Calculated properties

At the DFT-PBE level, Mg2Mn4S5Se [No. 156] shows a net spin moment of 1.67 Bohr magnetons per atom.

At the PBE+D4+SOC level, trigonal tellurium [No. 152] (remark: without LO-TO splitting) shows a highest phonon wavenumber at q = 0 (without LO–TO splitting) of 125 cm-1. As measured, it has a highest zone-centre phonon of 142 cm⁻¹ (Raman).